At the rVV10 level, CaSrBr₄ in P2/m shows a volume of 34.3 Å³/atom.
According to HSE06, MgBaN₁₂ in F222 has a volume of 14.3 Å³/atom.
At the HSE06 level, RhLiS₂ in P3̄m1 shows a volume of 15.6 Å³/atom.
At the r2SCAN level, SiSn in P6₃mc (+1% equibiaxial strain in (0001)) shows a volume of 27.7 Å³/atom.
According to HSE06+D3, Li2TeIBr5 in Cm (-1% uniaxial strain along [100]) has a volume of 29.8 Å³/atom.
At the PET-OMat-S (machine-learned potential) level, HfAgCsF₆ in P312 shows a volume of 22.8 Å³/atom.
According to r2SCAN, AuCaN in P4₂/mmc has a volume of 17.6 Å³/atom.
According to HSE12s, ScZrRuPt in I-4m2 has a volume of 17.3 Å³/atom.
According to PET-MAD-S 1.6 (machine-learned potential), KAcSe₂ in R3̄m (-2% equibiaxial strain in (0001)) has a volume of 33.0 Å³/atom.
At the HSE12s level, Ga₄InSb₅ in R3m (pressure: 1.5 GPa) shows a volume of 29.3 Å³/atom.
According to LDA, BaSrGa2 in P4/mmm has a volume of 29.3 Å³/atom.
According to LAK, Hf₂GeN in P6₃/mmc (+2.4% equibiaxial strain in (0001)) has a volume of 15.9 Å³/atom.
According to OFR2, SnPd₃Mg₂ in P3̄m1 has a volume of 16.1 Å³/atom.
According to HSE06, PbSn₃Mo₂ in Fmm2 has a volume of 20.9 Å³/atom.
According to PET-OMat-S+D3(BJ) (machine-learned potential), Zn₃STe₂ in Imm2 has a volume of 25.0 Å³/atom.
At the PBEsol level, Cd₄S₂SeTe in P4mm shows a volume of 22.5 Å³/atom.
According to AM05, GaAgHf₄ in I422 has a volume of 19.5 Å³/atom.
According to PBEsol, Mo₂Ta₃ in I4/mmm has a volume of 16.6 Å³/atom.
At the PBEsol level, Sc₃Ga₂N₅ in R3m shows a volume of 13.1 Å³/atom.
At the rVV10 level, TiMo3Se2Te6 in P3m1 (-2% uniaxial strain along [1-100]) shows a volume of 25.4 Å³/atom.
According to LDA, Ga₂In₃AsSb₄ in R3m (-0.75% axial strain in the [0001] direction) has a volume of 30.0 Å³/atom.
At the vdW-DF3-opt1 level, Ta2TiMoP4 in P3m1 shows a volume of 15.2 Å³/atom.
At the PBEsol level, FeMn₃Lu₂ in R3̄m shows a volume of 14.3 Å³/atom.
At the PBEsol level, RuNbSi in I4mm shows a volume of 14.2 Å³/atom.
According to r2SCAN, Cu₂SrGe in R3̄m has a volume of 20.3 Å³/atom.
When unstrained BaSi2 (Pnma) is measured, the volume is 29.03 Å³/atom (diffraction). At the r2SCAN level, orthorhombic BaSi2 in Pnma (-1% uniaxial strain along [010]) shows a volume of 29.4 Å³/atom.
According to HSE06, ZnIrBa₂O₆ in Fm3̄m (remark: not the ground state) has a volume of 13.2 Å³/atom.
At the r2SCAN level, GaAl2N3 in Immm (-1.5% biaxial strain in the (010) plane) shows a volume of 8.5 Å³/atom.
At the PET-OMat-S (machine-learned potential) level, InGaPSb in P3m1 shows a volume of 28.4 Å³/atom.
At the PBEsol level, CdBe₃Se₂Te₂ in Fmm2 shows a volume of 21.9 Å³/atom.
According to PBEsol, AlZn₃Ca in I4mm (pressure: 2 GPa) has a volume of 18.1 Å³/atom.
At the HSE06 level, WSnSrO₆ in P312 shows a volume of 14.6 Å³/atom.